DFT results

Calculations on Mg$_2$Ge$_5$ZnO$_8$ (P4mm, no. 99) (at 1 GPa) with B3LYP yield a computed energy band gap of 1.79 eV.

Calculations on ScBr2I (C2/m) (+2.4% biaxial strain in the (001) plane) with r²SCAN+D3(BJ) yield a computed energy band gap of 2.77 eV.

Calculations on C$_{14}$H$_4$S$_{12}$ (P$\bar{1}$, no. 2) with optB86b-vdW yield a computed energy band gap of 1.06 eV.

In experiments on Ba2IrO4 (I4/mmm), the band gap is 0.11 eV (film, 295 K, optical absorption edge). With DFT-LDA, we obtain for Ba$_2$IrO$_4$ (I4/mmm, no. 139) (+1.6% biaxial strain in the (100) plane) a computed energy band gap of 0.00 eV.

Calculations on CdHg3Mg4S2Se6 (Cm) (+1% uniaxial strain along [010]) with r2SCAN meta-GGA yield a computed energy band gap of 0.67 eV.

Calculations on Ni$_3$Se (Cmcm, no. 63) with r2SCAN meta-GGA (remark: doubtful: it relaxed to a cell whose proportions differ from the given one's by over 8%) yield a computed energy band gap of 0.00 eV.

Calculations on LaYNi4Ga2 (P-6m2) (+1.2% biaxial strain in the (0001) plane) with HSE06 hybrid DFT yield a computed energy band gap of 0.00 eV.

With r2SCAN meta-GGA, we obtain for SrMg3PbN4 (Cm, monoclinic) (+1.5% uniaxial strain along [001]) a computed energy band gap of 0.70 eV.

With HSE06+D3(BJ), we obtain for C$_{31}$H$_{27}$NO (P1, no. 1) a computed energy band gap of 2.69 eV.

With DFT (PBEsol), we obtain for La$_2$YBiO$_4$Te$_2$ (Amm2, no. 38) (-3% uniaxial strain along [010]) a computed energy band gap of 1.04 eV.

Calculations on TiZr$_2$Ru$_4$Ge$_2$Si$_2$ (Immm, no. 71) with HSE06 hybrid DFT yield a computed energy band gap of 0.00 eV.

With PBEsol+SOC, we obtain for AgCuCoSn (Pmmm, no. 47) (+1.5% shear strain between [010] and [100]) a computed energy band gap of 0.00 eV.

With DFT (PBEsol), we obtain for MgCo$_3$V$_4$O$_{12}$ (Im$\bar{3}$, no. 204) a computed energy band gap of 0.00 eV.

Experiment gives In0.5Ga0.5As (alloy, F-43m) a band gap of 0.81 eV. Calculations on ordered In$_{0.5}$Ga$_{0.5}$As (Cmmm, no. 65) with r2SCAN meta-GGA yield a computed energy band gap of 0.00 eV.

With HSE06 hybrid DFT, we obtain for BaMn$_2$Pb$_2$ (I4/mmm, no. 139) (on the lattice of BaMn2Sn2) a computed energy band gap of 0.00 eV.

Calculations on Pb$_2$ZnS$_2$Se (Cmc2$_1$, no. 36) (-1.5% biaxial strain in the (001) plane) with N12-SX yield a computed energy band gap of 1.65 eV.

Calculations on MgK$_2$SiSe$_4$ (I$\bar{4}$2m, no. 121) with CAM-B3LYP yield a computed energy band gap of 4.69 eV.

With HSE06 hybrid DFT, we obtain for RbAmO2F2 (R-3m) (+0.75% biaxial strain in the (11-20) plane) (remark: doubtful) a computed energy band gap of 2.72 eV.

Calculations on RhCo$_3$Al$_4$ (P4/mmm, no. 123) (+2.25% uniaxial strain along [001]) with HSE06 hybrid DFT yield a computed energy band gap of 0.00 eV.

With TASK, we obtain for KMg$_4$Bi$_3$ (R$\bar{3}$m, no. 166) a computed energy band gap of 1.28 eV.

With HSE06 hybrid DFT, we obtain for GeBi2S2Te2 (Pmm2) (at 0.5 GPa) a computed energy band gap of 0.17 eV.

Calculations on LiSeAsS (Cm, no. 8) with PBEsol+D3(BJ) yield a computed energy band gap of 0.63 eV.

With DSH, we obtain for Zr$_2$SiGeO$_8$ (I$\bar{4}$m2, no. 119) a computed energy band gap of 7.79 eV.

With DSH+SOC, we obtain for C$_8$H$_{20}$Cu$_2$I$_2$N$_4$S$_4$ (P$\bar{1}$, no. 2) (+1.5% biaxial strain in the (010) plane, other dimensions held) a computed energy band gap of 4.95 eV.